First-principles data

We ran BLYP on D022 vanadium trialuminide and found that its spin moment of V is 0.00 μB.
We ran r²SCAN+rVV10 on NaVSi2O6 (C2/c) and found that its spin moment of V is 1.49 μB.
We ran rVV10 on D8m pentavanadium trisilicide and found that its spin moment of V is 0.00 μB.
When C40 vanadium disilicide is calculated with vdW-DF2, the spin moment of V is 0.00 μB.
We ran DFT-PBEsol on cubic trivanadium silicide and found that its spin moment of V is 0.00 μB.
When A15 V3Sn (Pm-3n, No. 223) is calculated with vdW-DF2, the spin moment of V is 0.00 μB.
When tetragonal V5Ge3 (I4/mcm, No. 140) is calculated with vdW-DF-cx, the spin moment of V is 0.00 μB.
We ran DFT (LDA) on GaV4S8 (F-43m) and found that its spin moment of V is 0.00 μB. When GaV4S8 (rhombohedral lacunar spinel, R3m) is measured, the ordered moment is 0.22 μB (for V, 1.5 K, powder neutron diffraction).
When orthorhombic vanadium(III) oxide chloride (Pmmn, No. 59) is calculated with vdW-DF-cx, the spin moment of V is 1.15 μB. In the lab, it shows an ordered moment of 1.48 μB (orthorhombic, for V, 4 K).
When calcite-type vanadium borate (structure optimized with r2SCAN+U) is calculated with PBEsol with its own U and V, the spin moment of V is 1.61 μB.
We ran BLYP on orthorhombic NaV2O5 (Pmmn, No. 59) and found that its spin moment of V is 0.32 μB.
When rhombohedral vanadium(III) chloride (R-3, No. 148) is calculated with vdW-DF-cx, the spin moment of V is 1.69 μB.